Simulation summary

According to DFT (r2SCAN), Ta2C (Fd-3m) has a heat of formation of -0.54 eV per atom. Measurements on Ta2C (cph metal sublattice) find a formation enthalpy of -210 kJ/mol (298 K).
At the DFT (r2SCAN) level, LuSiS (P4/nmm) shows a length of lattice vector a of 3.616 Å, a unit-cell parameter c of 8.664 Å, a theoretical density of 6.891 g/cm3, a nearest-neighbor distance averaged over all atoms of 2.634 Å and an average bond length from Si to its 4 closest atoms of 2.557 Å.
According to DFT (LDA), Fe3Se4 (Fd-3m) (at 5 GPa) (remark: doubtful) has a computed energy gap of 0.00 eV. In the lab, Fe3Se4 (C2/m) at ambient pressure shows a band gap of 0 eV (metallic, no gap).
According to hybrid DFT (HSE06), In3AlN2PAs (P1) (-3% uniaxial strain along [001]) has a longest In bond length in the first coordination shell of 2.212 Å and a ⟨ε_⊥⟩ of 0.874 %.
According to PET-OMAD-S+D3(BJ) (machine-learned potential), Ga3InSb4 (Amm2) has an average volume per atom of 28.9 Å3/atom.
At the PET-OMat-S (machine-learned potential) level, Ga2O3 (Ia-3) (at 4.5 GPa) shows an average volume per atom of 10.2 Å3/atom. In experiments on Ga2O3 (C2/m) at ambient pressure, the volume is 10.44 Å³/atom (273 K, diffraction).
According to DFT (r2SCAN), Zr4AsN2S (P-6m2) has an average volume per atom of 15.4 Å3/atom.
According to DFT (r2SCAN), K3NbSeTe3 (R3m) has a length of lattice vector a of 12.21 Å, a unit-cell parameter c of 7.078 Å, a theoretical density of 3.666 g/cm3 and a nearest-neighbor distance averaged over all atoms of 2.809 Å.